## HoMn4Co5Ga4 (I4/mcm)
DFT-PBE results
average volume per atom: 13.7 Å3/atom

## CaO9Pb2Zr3 (P4mm, tetragonal)
MACE-MPA-0+D3(BJ) (machine-learned potential) results
average volume per atom: 14.8 Å3/atom

## C2GeSi (P3m1, trigonal)
DFT-PBEsol results
average volume per atom: 11.1 Å3/atom

## Cr4CuFeS8 (F-43m, cubic)
MACE-MPA-0 (machine-learned potential) results
average volume per atom: 17.4 Å3/atom
experimental value: volume 17.36 Å³/atom (diffraction)

## As2Cd4S (P3m1, trigonal), (0001) in-plane biaxial strain of -3%
DFT-PBE results
average volume per atom: 28.9 Å3/atom

## Co4VGeO8 (P1)
PBE+U results
average volume per atom: 10.7 Å3/atom

## InN4ScY2 (C2/m, monoclinic), +1.2% strain applied along the [001] axis
PET-MAD-S 1.6+D3(BJ) (machine-learned potential) results
average volume per atom: 13.2 Å3/atom

## Ag2CoNiF7 (C2/m)
PBE+U results
average volume per atom: 13.3 Å3/atom

## Bi2Cs (Fd-3m, cubic)
PET-OMAD-S (machine-learned potential) results
average volume per atom: 37.1 Å3/atom

## CaO6SrZr2 (P4/mmm, tetragonal)
rigid-ion Morse (force field) results
average volume per atom: 14.2 Å3/atom

## Ni2O4PdPt (C2/m, monoclinic)
DFT (LDA) results
average volume per atom: 10.2 Å3/atom

## In2GaAlS6 (P-6m2)
PBE+D3(BJ)-ATM results
average volume per atom: 20.8 Å3/atom

## Pt4GeSi3 (Pm), +2.4% biaxial strain in the (100) plane
DFT-PBE results
average volume per atom: 16.1 Å3/atom

## B2 potassium iodide
PET-OMAD-S+D3(BJ) (machine-learned potential) results
average volume per atom: 34.7 Å3/atom
experimental value: KI (Fm-3m): volume 43.78 Å³/atom (diffraction)

## L10 PtPd (P4/mmm), -1% biaxial strain in the (001) plane
vdW-DF-C09 results
average volume per atom: 14.7 Å3/atom

## Ge7Si3 (R3m, rhombohedral), -2% strain applied along the [11-20] axis
PET-OMAD-S (machine-learned potential) results
average volume per atom: 21.6 Å3/atom

## HfO2 (P42/nmc), -1% biaxial strain in the (001) plane
CHGNet 0.3.0 (machine-learned potential) results
average volume per atom: 11.2 Å3/atom
experimental value: unstrained HfO2 (P21/c): volume 11.53 Å³/atom (diffraction)

## rutile ruthenium dioxide, under 3 GPa pressure
PET-MAD-S 1.6 (machine-learned potential) results
average volume per atom: 10.3 Å3/atom
experimental value: RuO2 (P42/mnm) at ambient pressure: volume 10.45 Å³/atom (diffraction)

## Al3As8Ga5 (P3m1, trigonal), P3m1 configuration, 25% heteroatomic pairs
GFN1-xTB (tight binding) results
average volume per atom: 23.1 Å3/atom

## B7InN8 (Cmm2, orthorhombic), under 2 GPa pressure
rev-vdW-DF2 results
average volume per atom: 9.3 Å3/atom

## Ge5N8Si (Pm, monoclinic), (001) in-plane biaxial strain of -0.8%
DFT-PBEsol results
average volume per atom: 12.1 Å3/atom

## MoNb (Cmm2, orthorhombic), (001) in-plane biaxial strain of -1%
PET-OMAD-S (machine-learned potential) results
average volume per atom: 16.2 Å3/atom

## AlAu3 (Pm-3m, cubic)
PET-OMAD-S (machine-learned potential) results
average volume per atom: 16.4 Å3/atom

## AsCu3Li3P (P3m1, trigonal), +2% strain applied along the [1-100] axis
PET-OMat-S (machine-learned potential) results
average volume per atom: 13.9 Å3/atom

## GeO8Si3 (P2/m, monoclinic)
DFT-PBEsol results
average volume per atom: 8.3 Å3/atom

## CuNaO (I4/mmm, tetragonal), (001) in-plane biaxial strain of -3.6%
SevenNet-0 (machine-learned potential) results
average volume per atom: 14.7 Å3/atom
experimental value: unstrained CuNaO (I4/mmm): volume 15.27 Å³/atom (diffraction)

## MoW (Cmmm, orthorhombic), -1.6% strain applied along the [001] axis
PET-OMat-S (machine-learned potential) results
average volume per atom: 15.9 Å3/atom

## Fe8Ni3Pt (P-3m1, trigonal), -0.75% strain applied along the [0001] axis
EAM (force field) results
average volume per atom: 11.6 Å3/atom

## MgSe2Zn (P3m1, trigonal)
revPBE results
average volume per atom: 25.9 Å3/atom

## S3TeZr2 (Pmn21, orthorhombic)
DFT (LDA) results
average volume per atom: 23.1 Å3/atom

## GePb3S4 (P4/mmm, tetragonal)
DFT (LDA) results
average volume per atom: 23.1 Å3/atom

## Ga4As3Bi (Pmm2), +1.5% biaxial strain in the (001) plane
DFT (r2SCAN) results
average volume per atom: 25.2 Å3/atom